DFT results

| Formula | Space group | System | Method | Remark | Result | expt. |
|---|---|---|---|---|---|---|
| ZnIn2SnN4 | Pm | - | r2SCAN meta-GGA | - | calculated density 6.682 g/cm^3; mean NN distance 2.070 Å; lattice parameter a 5.610 Å; b-axis length 3.463 Å; c-axis lattice parameter 6.008 Å; lattice angle β of the conventional cell 90.08 ° | - |
| VCuCd2 | P4/mmm | - | PET-OMat-S (machine-learned potential) | not the ground state | incompressibility 76 GPa | - |
| ZrMo3S2Te6 | P3m1 | - | HSE06 hybrid DFT | doubtful: it includes the strain energy of another functional's geometry | ΔHf -0.5 eV atom⁻¹ | - |
| BaYSe2H | P4/mmm | - | PET-MAD-S 1.6+D3(BJ) (machine-learned potential) | - | volume per atom 26 Å^3/atom | - |
| Ba5Mg6 | P-6m2 | - | SCAN+rVV10 | - | ΔHf -0.1 eV atom⁻¹ | - |
| HgIn2PbI3Cl | P1 | P1 ordering, 40% unlike pairs | DFT (PBEsol) | doubtful | me* 0.32 m_e | - |
| ordered GaOCl0.5Br0.5 | Pmm2 | - | QSGW | - | computed minimum direct band gap 5.966 eV | - |
| VPd6In | P4/mmm | at 2.5 GPa | rVV10 | - | total magnetic moment per atom 0.1 μB per atom | - |
| Ti5Co6Cu | Immm | - | vdW-DF-C09 | - | density of states within about 0.4 eV of the Fermi energy 0.897 states/eV per atom | - |
| CsHgScF6 | P312 | - | DFT-LDA | doubtful | reciprocal of the direction-averaged inverse hole effective mass 5.971 m_e | - |
| ordered MgGeS1.5Se0.5 | R-3m | - | PET-OMat-S (machine-learned potential) | - | volume per atom 20 Å^3/atom | - |
| 1T-MoS2 | P-3m1 | at 2 gigapascals | r²SCAN+D3(BJ) | - | volumetric strain -3.695 % | - |
| fluorite TiO2 | Fm-3m | - | DFT (PBEsol) | - | volume per atom 9 Å^3/atom | TiO2 (P42/mnm): volume 10.39 Å³/atom (diffraction) |
| cubic PdSe2 | - | at 6 gigapascals | TPSS | - | density of states within about 0.4 eV of the Fermi energy 0.550 states/eV per atom | - |
| Ca2PdIrIn | Pnma | - | r2SCAN meta-GGA | - | calculated density 7.304 g/cm^3; mean NN distance 2.826 Å; lattice parameter a 17.46 Å; b-axis length 4.358 Å; c-axis lattice parameter 5.900 Å | - |
| cubic BaFeO3 | - | - | r2SCAN meta-GGA | - | density of states within about 0.2 eV of the Fermi energy 0.131 states/eV per atom; largest single-site spin moment (m_max) 3.455 Bohr magnetons | - |
| FeCo3Ni4 | Immm | +1.6% biaxial strain in the (100) plane | DFT (PBEsol) | - | density of states within about 0.2 eV of the Fermi energy 1.096 states/eV per atom; spin polarization near the Fermi level -68.42 %; largest single-site spin moment (m_max) 2.582 Bohr magnetons; strain energy 4.043 meV atom⁻¹; average in-plane normal stress (+ tensile, − compressive) 3.818 GPa | - |
| TaW7 | C2/m | -0.8% [100] uniaxial strain | GFN1-xTB (tight binding) | - | volume per atom 17 Å^3/atom | - |
| V7Rh | I4/mmm | - | MACE-MPA-0 (machine-learned potential) | - | elastic tensor component C44 49.35 GPa; Poisson's ratio νH in the Hill approximation 0.370; isotropic aggregate VP 6.336 km/s; transverse sound velocity vt of the polycrystalline aggregate 2.877 km/s; Debye temperature from elastic constants 406.2 K | - |
| InC4Se2F2 | P-1 | - | rev-vdW-DF2 | - | ΔHf -0.2 eV atom⁻¹ | - |
| YAl3N4 | R3m | - | r2SCAN meta-GGA | - | computed energy gap 3.1 eV | - |
| Pt2CuAl4 | R-3m | - | GAM | - | ΔHf -0.4 eV atom⁻¹ | - |
| C26H12Br4FeO2S12 | C2/c | biaxially strained by +2% in the (001) plane | r²SCAN+D3(BJ) | - | computed energy gap 0.0 eV | - |
| C6F4S4 | P21/c | - | r²SCAN+D3(BJ) | - | me* 1.32 m_e | - |